DFT results

With PBE+D3, we obtain for monoclinic caesium dihydrogen phosphate (P21/m) a longitudinal sound speed of 3.37 km s⁻¹, a speed of sound (shear) of 1.77 km s⁻¹ and a T_Debye of 227 K.

With DFT-HSE06, we obtain for 1T-vanadous chloride a formation energy of -1.9 eV/atom. Measurements on VCl2 (P-3m1) find a formation enthalpy of -452 kJ/mol (298 K).

With HSE06+D3, we obtain for rubidium hexafluorozirconate (Rb2ZrF6) (P-3m1) a theoretical E_gap of 9.2 eV.

With rev-vdW-DF2, we obtain for rutile-type zinc(II) fluoride an incompressibility of 105 GPa. Measurements on it find a bulk modulus of 109.57 GPa (rutile, 298 K, isothermal, Hill average of single-crystal constants, ultrasonic pulse).

Calculations on cubic calcium titanium trioxide with HSE06+D3 yield a unit cell dimension a of 3.811 Å. When it is measured, a = 3.85 Å (cubic perovskite, pseudocubic).

With r2SCAN0, we obtain for tantalum nickel sulfide (Ta2NiS5) (Cmcm) a theoretical E_g (direct) of 1.39 eV. Measurements on Ta2NiS5 (Cmcm) find a band gap of 0.3 eV (single crystal, 15 K, electronic Raman scattering).

Calculations on Mg2Pb (Fm-3m) with HSEsol yield a theoretical E_gap of 0.3 eV.

With BLYP, we obtain for spinel CdCr2Se4 (Fd-3m) an incompressibility of 57 GPa. In the lab, it shows a bulk modulus of 81 GPa (powder, 300 K, synchrotron XRD in helium).

Calculations on 2H-tungsten(IV) selenide with r2SCAN+rVV10 yield a highest zone-centre mode frequency (LO/TO splitting included) of 311 cm⁻¹.

Calculations on bismuth tellurium chloride (BiTeCl) (P63mc) with r2SCANh yield a formation energy of -0.7 eV/atom. In experiments on BiTeCl (P63mc), the formation enthalpy is -165 kJ/mol (give or take 0.023, at 298 K, from vapour pressures).

With PBE0, we obtain for BaAl4Se7 (Pc) a theoretical E_gap of 4.2 eV.

Calculations on layered perovskite distrontium titanate with revPBE (remark: the highest polar mode's) yield a zone-center TO phonon frequency of 499 cm⁻¹.

Calculations on BaHgS2 (Pmc21) with DFT-r2SCAN yield a formation energy of -1.4 eV/atom.

Calculations on yttrium hexaboride (YB6) (Pm-3m) with revPBE yield a unit cell dimension a of 4.119 Å. Experiment gives it a = 4.1 Å (cubic).

Calculations on orthorhombic perovskite strontium hafnium oxide (Pnma) with BLYP yield a unit cell dimension a of 5.900 Å, a length of lattice vector b of 8.295 Å and a cell parameter along the c axis of 5.852 Å. In experiments on it, a = 5.765, b = 8.134, c = 5.752 Å (powder, neutron diffraction, on the paper's own axes).

Calculations on perovskite KMgF3 (Pm-3m) with rev-vdW-DF2 yield a mean atomic volume of 13 Å3/atom. In experiments on it, the volume is 12.67 Å³/atom (diffraction).

Calculations on CsYHgSe3 (Cmcm) with BLYP yield a mean atomic volume of 35 Å3/atom. When it is measured, the volume is 30.65 Å³/atom (153 K, diffraction).

Calculations on LiMgPO4 (Pnma) with HSEsol yield a mean atomic volume of 10 Å3/atom. As measured, it has a volume of 10.05 Å³/atom (diffraction).

With DFT-HSE06, we obtain for chromium heminitride (Cr2N) (P-31m) a formation energy of -0.3 eV/atom. In the lab, it shows a formation enthalpy of -114.22 kJ/mol, or -0.39461 eV/atom (298 K).

Calculations on chromium(III) oxide chloride (CrOCl) (Pmmn) with vdW-DF-cx yield an incompressibility of 36 GPa. Experimentally, it has a bulk modulus of 29 GPa (orthorhombic FeOCl-type layered ambient phase, single crystal, single-crystal x-ray diffraction in diamond anvil cell).

Calculations on CeCoIn5 (P4/mmm) with r2SCAN0 yield a formation energy of -0.4 eV/atom.

Calculations on NaInTe2 (I4/mcm) (r2SCAN+rVV10 optimized structure) with r2SCAN+rVV10 with independent particles and HSE06's gap, where absorption reaches 1 per μm (remark: by direct transitions alone, 1.00 eV above the indirect gap) yield a theoretical E_g (optical) of 2.35 eV.

With r2SCANh, we obtain for Ba3ThSe7 (Imm2) a theoretical E_gap of 1.9 eV.

With revTPSS, we obtain for Ba2TiO4 (P21/c) a formation energy of -3.0 eV/atom. When it is measured, the formation enthalpy is -538 kcal/mol (298 K).

Calculations on Mn3Si (Fm-3m) with vdW-DF-cx (remark: in its own antiferromagnetic order) yield a magnetization M of 0.0 Bohr magnetons per atom.

With DFT-HSE06, we obtain for delta-Y2S3 (P21/m) a formation energy of -2.3 eV/atom. In experiments on Y2S3 (P21/m), the formation enthalpy is -1180 kJ/mol (298 K).

With optB88-vdW, we obtain for Hf3Ge2 (P4/mbm) a unit cell dimension a of 7.139 Å and a cell parameter along the c axis of 3.694 Å. Experimentally, Hf3Ge2 (P4/mbm) has a = 7.06, c = 3.72 Å (U3Si2 type).

With B3LYP, we obtain for iseite (Mn2Mo3O8) (structure optimized with r2SCAN+U) a theoretical E_g (direct) of 2.90 eV.

With vdW-DF3-opt2, we obtain for rock-salt europium sulphide (Fm-3m) a unit cell dimension a of 5.781 Å. Measurements on EuS (Fm-3m) find a = 5.97 Å.

With evGW0, we obtain for PtS (P42/mmc) (on the r2SCAN structure) a theoretical E_g (direct) of 1.60 eV. Experimentally, it has an optical gap of 0.8 eV (300 K, direct).

With r2SCAN with spin-orbit coupling, we obtain for α-stannous sulfide (Pnma) (r2SCAN+rVV10 optimized structure) (remark: by independent particles and with the shift to HSE06's gap, at long wavelengths) a RI of 3.50 and a double refraction of 0.206. As measured, SnS (Pnma) has a refractive index of 3.6 (single crystal, doped, infrared reflectivity).

Calculations on cubic Laves phase yttrium dialuminide with DFT-PBEsol yield a mean atomic volume of 20 Å3/atom.